Calculations on CuPbF4 (C2/m) with SevenNet-l3i5 (machine-learned potential) (remark: without LO-TO splitting) yield a highest zone-center phonon frequency of 427 cm⁻¹. Calculations on In2Zn5Te4Se4 (C2) with DFT-PBEsol yield a mean electron effective mass of 0.09 electron masses. With DFT (r2SCAN), we obtain for a neutral Mn-on-Pt antisite (next to 1 Mn and 11 Pt) in MnPt8 (I4/mmm) (27-atom cell) a mean outward shift of the defect site's first shell of neighbours of -0.026 Å and a largest shift of a host atom of 0.058 Å. Calculations on the (010) facet of ordered Mg0.5Zn0.5Se (Pna2_1) (8.2 Å slab) with optB88-vdW yield a calculated band gap of 2.68 eV. With DFT-PBEsol, we obtain for spinel GeCu2O4 (I41/amd) (remark: not the ground state; doubtful: it relaxed to a cell whose proportions differ from the given one's by over 8%) a density of states within about 0.4 eV of the Fermi level of 0.318 states/eV per atom, a spin polarisation near the Fermi level of -1.31 % and a largest spin moment on one atom of 0.493 μB. As measured, GeCu2O4 (I41/amd) has an ordered moment of 0.89 μB (for Cu, 2 K, neutron powder diffraction). With hybrid DFT (HSE06), we obtain for a Ru-on-Fe substitution (Ru(Fe)) in Ga3Fe2Mn (Cmmm) (substitution level 1/12) a substitution energy of -0.44 eV. Calculations on In3Rh3Nb3LiNa2 (Imm2) with hybrid DFT (HSE06) yield a calculated band gap of 1.09 eV. With SevenNet-0 (machine-learned potential), we obtain for Ni substituting for Al in AgAlSiS4 (I-4) (1 in 5) a substitution energy of 2.86 eV. Calculations on the (111) surface of Y6In2C (Fm-3m) (11.2 Å film) with hybrid DFT (HSE06) yield a work function of 3.67 eV. Calculations on a neutral vanadium-on-Ta antisite defect in TaVO4 (P2/c) (supercell size: 24 atoms) with r2SCAN+D3(BJ) yield a net spin moment of the cell of 8 μB and a largest spin moment on one atom of 1.565 μB. With DFT-PBEsol, we obtain for a Ta-on-Pt substitution (Ta(Pt)) in In2Pt (Fm-3m) (substitution level 1/8) a substitution energy of 3.96 eV. Calculations on GaRhSb (F-43m) with PET-OMat-S (machine-learned potential) yield a shear modulus (Hill average) of 27.86 GPa, a Young's modulus (Hill average) of 76.72 GPa, an elastic constant C11 of 141.3 GPa, an elastic constant C12 of 84.83 GPa, an elastic constant C44 of 27.60 GPa and a Poisson's ratio (Hill average) of 0.377. Calculations on the (100) facet of SnZn2Sc2 (P4/mbm) (13.6 Å slab) with DFT-PBEsol yield a surface energy of 1.35 J/m². Calculations on the (10-10) surface of CoAl6Ge2 (P-62m) (17.2 Å film) with HISS (remark: doubtful: it includes the strain energy of another functional's geometry) yield a surface energy of 0.83 J/m². Calculations on Magnéli phase Ti6O11 (P-1) with DFT (r2SCAN) yield a lattice constant a of 5.557 Å, a lattice constant b of 7.114 Å and a lattice constant c of 9.722 Å. When Ti6O11 (P-1) is measured, a = 5.552 Å (X-ray diffraction, on the paper's own axes). With TASK, we obtain for Bi substituting for Te in RbK2TeH (P4/mmm) (1 in 8) a net spin moment of the cell of 0.996 μB.